alpha-titanium aluminum carbide 312, ε_biax = -2% in the (0001) plane / r2SCAN / lattice constant a: 3.011 Å / lattice constant c: 18.81 Å / density: 4.378 g/cm³ / mean distance to the nearest neighbour: 2.213 Å / shortest distance from Al to its first shell of neighbours: 2.884 Å / longest distance from Al to its first shell of neighbours: 3.011 Å [experiment: unstrained Ti3AlC2 (P63/mmc): a = 3.062, c = 18.544 Å (powder XRD), density = 4.21 g/cm³]